delta-Mg(BH₄)₂ | r²SCAN | magnetic moment 0.0 μB per atom
hexagonal NaBaP in P6̄2m, #189 | perturbation theory for the dielectric response (r²SCAN) | high-frequency dielectric constant ε∞ used in the polaron model 7.31
NiAs-type CoSb | r²SCAN | e-ph-limited resistivity at 300 K, minimised over current direction 8.51 uOhm cm | electrical resistivity anisotropy ratio (max/min) 1.90 | electrical resistivity due to phonon scattering at 77 K, calculated with Ziman's formula and the r2SCAN functional 1.61 uOhm cm | r2SCAN phonon-limited TCR at 300 K 0.361 % per K | electron transport lifetime τtr at 300 K (Drude model, r2SCAN) 15.6 fs | plasma energy ħω_p (r2SCAN) 5.56 eV
orthorhombic CaAgSn in Pnma, #62 | r²SCAN | atomic volume 25 Å³ per atom
orthorhombic HfMoRe in Imma, #74 | r²SCAN | ΔEf -0.3 eV atom⁻¹
trigonal Sr₁₄C₃₈P₇ in P3̄, #147, wavelength: 633, thickness: 10 | r²SCAN+rVV10, from the optical spectrum | conduction-electron plasma energy 3.64 eV
HfSiS in I4/mmm | GGA-PBEsol | calculated band gap Eg 0.0 eV [measured: HfSiS (PbFCl-type tetragonal, P4/nmm): band gap = 0 eV (metallic, no gap)]
cubic MgNiAs in F4̄3m, #216 | GGA-PBEsol | e-ph-limited resistivity at 300 K, minimised over current direction 15.21 uOhm cm | electrical resistivity anisotropy ratio (max/min) 1.00 | Ziman resistivity ρe-ph at T = 77 K 2.44 uOhm cm | temperature coefficient of the phonon-limited resistivity at 300 K 0.36 % per K | electron mean free time in the Drude model at 300 K 9.9 fs | ħω_p (PBEsol) 5.71 eV
rhombohedral CaAs₉ in R3̄m, #166 | r²SCAN | ΔEf 0.0 eV atom⁻¹
tetragonal LiSrH₂F in P4/mmm, #123 | r²SCAN | theoretical density 3.49 g/cm3 | energy above the lowest-energy combination of other phases 43 meV/atom | cohesive energy per atom 3.42 eV atom⁻¹
orthorhombic HgAlS₂ in Amm2, #38 | r²SCAN | r2SCAN electronic dielectric constant 6.12
orthorhombic SrHfS₃ in Pnma, #62 | r²SCAN+rVV10 | conduction-band effective mass 0.54 m₀
tetragonal Sr₂MnZnSb₂F₂ in P4̄m2, #115 | r²SCAN, averaged at 300 K | average hole effective mass 0.36 m₀
tetragonal K₄Sr₂Sb₂O in I4/mmm, #139 | r²SCAN+rVV10 | theoretical density 3.65 g/cm3 | cohesive energy per atom 2.99 eV atom⁻¹
triclinic Ba₇B₁₆O₃₁ in P1, #1 | r²SCAN | magnetic moment 0.0 μB per atom
cubic K2SnBr6 in Fm-3m | HSE | calculated direct gap Eg^dir 2.27 eV
trigonal K₃BaMgSi in P3̄m1, #164 | r²SCAN | atomic volume 55 Å³ per atom
rhombohedral Rh₃CuH₂ in R3̄m, #166 | r²SCAN | ΔEf 0.1 eV atom⁻¹
Sc3OsC4 in Immm | r²SCAN, for the best-conducting or the mean polarisation | lowest plasmon energy (best-conducting or mean polarization) 13.60 eV
orthorhombic YSn₂ in Cmcm, #63 | r²SCAN | Allen-Dynes logarithmic average frequency ωln calculated with the r2SCAN functional 11.3 meV | intrinsic London penetration depth 47 nm | coherence length ξ of the defect-free superconductor calculated with the r2SCAN functional 2262 nm | r2SCAN-calculated λ × mean-squared phonon energy 74 meV²
cubic Ni₃Ga₄Al₃ in Im3̄m, #229 | a learned potential, at 300 K with vibrations, on a structure that the potential relaxed and DFT didn't | vibrationally corrected equilibrium volume at 300 K (machine learning interatomic potential) 14.70 Å³ per atom
HgCr2O4 in Fd-3m | r²SCAN+U | calculated direct gap Eg^dir 2.05 eV
KCu2S2 in I4/mmm, wavelength: 1494, thickness: 10 | r²SCAN+rVV10, from the optical spectrum | conduction-electron plasma energy 2.60 eV
tetragonal ZnInGa₃ in I4mm, #107 | r²SCAN | atomic volume 19 Å³ per atom